Within PBEsol, Mg2Si in Fm-3m (-2.4% biaxial strain in the (001) plane) is found to have a G_VRH of 50.27 GPa, an E_VRH of 120.0 GPa, a strain energy Es of 11.25 meV per atom, a half-trace of the in-plane stress tensor (compression negative) of -3.506 GPa, a longitudinal acoustic velocity (polycrystalline average) of 7.947 km/s and a polycrystalline shear wave velocity of 4.897 km/s. When unstrained Mg2Si (Fm-3m) is measured, the shear modulus is 47.6 GPa (single crystal, isotropic average of measured single-crystal elastic constants) and the Young's modulus is 110 GPa (resonant ultrasound). Within PET-OMAD-S (machine-learned potential), laurite (ruthenium(IV) sulfide) is found to have a G_VRH of 119.6 GPa, an E_VRH of 291.4 GPa, a single-crystal elastic constant C11 of 397.4 GPa, a single-crystal elastic constant C12 of 60.05 GPa, a single-crystal elastic constant C44 of 94.68 GPa and a Poisson's ratio (Hill) of 0.218. Within PBEsol, GaAl2NAs2 in I-4m2 is found to have a G_VRH of 48.46 GPa, an E_VRH of 124.2 GPa, a single-crystal elastic constant C11 of 177.7 GPa, a single-crystal elastic constant C12 of 61.92 GPa, a single-crystal elastic constant C13 of 70.99 GPa and a single-crystal elastic constant C33 of 108.2 GPa. Within LDA, KI in Fm-3m is found to have a G_VRH of 7.40 GPa, an E_VRH of 19.25 GPa, a single-crystal elastic constant C11 of 40.90 GPa, a single-crystal elastic constant C12 of 3.83 GPa, a single-crystal elastic constant C44 of 3.55 GPa and a Poisson's ratio (Hill) of 0.302. In experiments on it, the shear modulus is 5.8 GPa (polycrystal, 298 K), the Young's modulus is 14 GPa, the C11 is 26.7 GPa (adiabatic), the C12 is 4.36 GPa (NaCl type, single crystal, 298 K), the C44 is 3.7 GPa (cubic, single crystal, 298 K) and the Poisson's ratio is 0.29 (polycrystal, 298 K). ordered Zn0.25Cd0.75Te in P-43m was studied in PBEsol, where its G_VRH equals 15.91 GPa, its E_VRH equals 42.62 GPa, its highest Γ-point phonon frequency of the simulation cell equals 168.9 cm^-1, its mixing enthalpy with respect to F-43m CdTe and F-43m ZnTe equals 6.785 meV per atom, its Poisson's ratio (Hill) equals 0.339 and its longitudinal acoustic velocity (polycrystalline average) equals 3.355 km/s. Within PET-OMAD-S (machine-learned potential), TiAlN in I-4m2 is found to have a G_VRH of 63.36 GPa, an E_VRH of 169.1 GPa, a single-crystal elastic constant C11 of 238.3 GPa, a single-crystal elastic constant C12 of 128.2 GPa, a single-crystal elastic constant C13 of 139.1 GPa and a single-crystal elastic constant C33 of 244.9 GPa. Within PET-OMAD-S (machine-learned potential), TlYTe2 in R-3m is found to have a G_VRH of 20.24 GPa, an E_VRH of 50.98 GPa, a single-crystal elastic constant C11 of 62.15 GPa, a single-crystal elastic constant C12 of 17.93 GPa, a single-crystal elastic constant C13 of 25.94 GPa and a single-crystal elastic constant C33 of 53.87 GPa. Co2ZrSi2 in I4/mmm was studied in PET-OMAD-S (machine-learned potential), where its G_VRH equals 106.7 GPa, its E_VRH equals 267.8 GPa, its single-crystal elastic constant C11 equals 292.4 GPa, its single-crystal elastic constant C12 equals 127.1 GPa, its single-crystal elastic constant C13 equals 119.3 GPa and its single-crystal elastic constant C33 equals 322.5 GPa.